Computed values

AgNCO (P21/m, no. 11) was studied in LC-ωPBE, where its calculated widest gap near the Fermi level equals 10.02 eV and its calculated gap between filled and empty levels equals 10.02 eV. Within M05-2X, Cd2InSbO6 (R3, no. 146) is found to have a calculated widest gap near the Fermi level of 6.034 eV and a calculated gap between filled and empty levels of 6.034 eV. A substitutional Lu impurity at the Ca site in CaZnHf2N4 (Cmcm, no. 63) (1 of 4 replaced) was studied in PBEsol, where its calculated widest gap near the Fermi level equals 0.450 eV and its calculated gap between filled and empty levels equals 0.000 eV. Within M05, a neutral V interstitial in Ta2VO6 (P-31m) (27-atom cell) is found to have a calculated widest gap near the Fermi level of 1.652 eV, a calculated gap between filled and empty levels of 1.652 eV, a net spin moment of the cell of 10 μB and a largest spin moment on one atom of 2.466 μB. Within HSE06, a substitutional O impurity at the Cl site (site 1 of 2) in Cs4AuHCl2 (P2/m, no. 10) (1 of 8 replaced) (remark: doubtful) is found to have a calculated widest gap near the Fermi level of 1.883 eV. Within HSE06+D3(BJ), TiSn3S8 (P3m1, no. 156) is found to have a calculated widest gap near the Fermi level of 1.401 eV and a calculated gap between filled and empty levels of 1.401 eV. A substitutional F impurity at the Cl site in RbRuCl6 (R-3m, no. 166) (1 of 24 replaced) was studied in r2SCAN+D3(BJ)-ATM, where its calculated widest gap near the Fermi level equals 0.802 eV and its calculated gap between filled and empty levels equals 0.802 eV. A substitutional Bi impurity at the Pb site (site 2 of 3) in MgPb3SnS5 (Cm, no. 8) (1 of 9 replaced) was studied in HSE06, where its calculated widest gap near the Fermi level equals 0.509 eV and its calculated gap between filled and empty levels equals 0.000 eV. P substituting for O in BaAlBO3F2 (P-62c) (1 in 18) was studied in HSE06, where its calculated widest gap near the Fermi level equals 3.112 eV, its calculated gap between filled and empty levels equals 2.315 eV, its net spin moment of the cell equals 1 μB and its largest spin moment on one atom equals 0.282 μB. Experimentally, undoped BaAlBO3F2 (P-62c) has an optical gap of 7.52 eV (UV absorption edge). Within r2SCAN+D4, Bi2Se3 (bismuth triselenide) (P21/m, no. 11) is found to have a calculated widest gap near the Fermi level of 1.168 eV and a calculated gap between filled and empty levels of 1.168 eV. In the lab, Bi2Se3 (tetradymite, R-3m) shows a band gap of 0.27 eV (298 K). Within HSE06, neutral Cu at an interstitial site in Y2MnSe4 (Fd-3m, no. 227) (supercell size: 28 atoms) (remark: doubtful: the moment doesn't fit the electron count, so bands are partly filled on this k-mesh) is found to have a calculated widest gap near the Fermi level of 1.561 eV, a calculated gap between filled and empty levels of 0.000 eV, a net spin moment of the cell of 19.5 μB and a largest spin moment on one atom of 4.505 μB. Within LDA, SrSb2Se4 (Fdd2, no. 43) is found to have a calculated widest gap near the Fermi level of 1.194 eV and a calculated gap between filled and empty levels of 1.194 eV.